Simulation summary

pyrite-type GeO2 was studied in r2SCAN, where its volume per atom equals 8.7 Å³/atom. When GeO2 (P42/mnm) is measured, the volume is 9.20 Å³/atom (diffraction). Within PET-OMat-S (machine-learned potential), LiBeSb in P63mc is found to have a volume per atom of 17.0 Å³/atom. In experiments on it, the volume is 16.78 Å³/atom (diffraction). Within r2SCAN, Sr3SSe2 in P-3m1, no. 164 (1 GPa) is found to have a volume per atom of 29.1 Å³/atom. chalcopyrite MgSiP2 was studied in AM05, where its volume per atom equals 21.1 Å³/atom. When it is measured, the volume is 20.65 Å³/atom (diffraction). Within r2SCAN+SOC, GaSc2AlN4 in Pmmm is found to have a volume per atom of 10.3 Å³/atom. Pb2SeTe in C2/m was studied in PBEsol, where its volume per atom equals 30.8 Å³/atom. the scandium gallium silicide Sc2GaSi2 in P4/mbm, no. 127 was studied in PET-OMat-S (machine-learned potential), where its volume per atom equals 17.6 Å³/atom. the chromium platinum nitride Cr3PtN in Pm-3m, no. 221 was studied in BEEF-vdW (remark: not the ground state; doubtful), where its volume per atom equals 11.3 Å³/atom. Within OFR2, BaZrSiO5 in C2/c, no. 15 is found to have a volume per atom of 14.2 Å³/atom. Within rev-vdW-DF2, YLuRu4Ge2Si2 in Amm2, no. 38 is found to have a volume per atom of 17.0 Å³/atom. Within r2SCAN, TaMo7 intermetallic in Im-3m, no. 229 is found to have a volume per atom of 15.9 Å³/atom. the lithium indium gallium sulfide Li2InGaS4 in I-4, no. 82 was studied in MACE-MPA-0 (machine-learned potential), where its volume per atom equals 22.0 Å³/atom. Within PET-MAD-S 1.6 (machine-learned potential), Ti2IrSi2 in Immm is found to have a volume per atom of 14.8 Å³/atom. Within LDA, Ga2SbSe4 in I4/m is found to have a volume per atom of 24.4 Å³/atom. Within PBEsol, PdAuAgCu intermetallic in P4mm, no. 99 is found to have a volume per atom of 14.9 Å³/atom. Au4In7Cu in P-43m was studied in PET-OMAD-S (machine-learned potential), where its volume per atom equals 22.3 Å³/atom. Within PBEsol, Ti2NbZn intermetallic in Fm-3m, no. 225 is found to have a volume per atom of 15.8 Å³/atom. Within r2SCAN, MgGe2S2Se in I4/mmm, no. 139 is found to have a volume per atom of 19.9 Å³/atom. Within SOGGA, the calcium rhodium phosphide CaRh4P3 in P4/mmm, no. 123 is found to have a volume per atom of 14.5 Å³/atom. Ta6Cd3Ag intermetallic in Amm2, no. 38 was studied in PET-OMAD-S (machine-learned potential), where its volume per atom equals 18.2 Å³/atom. Na2Ga2O2SSe in Pm, no. 6 (+1% isotropic strain within the (001) plane) was studied in PBEsol, where its volume per atom equals 19.3 Å³/atom. anatase TiO2 was studied in r2SCAN, where its volume per atom equals 11.5 Å³/atom. In the lab, it shows a volume of 11.37 Å³/atom (298 K, diffraction). SrPd2Sn2 in P-1 was studied in PBEsol, where its volume per atom equals 23.3 Å³/atom. Within PET-OMAD-S+D3(BJ) (machine-learned potential), 3R-WSe2 is found to have a volume per atom of 18.8 Å³/atom. When WSe2 (P63/mmc) is measured, the volume is 20.26 Å³/atom (diffraction).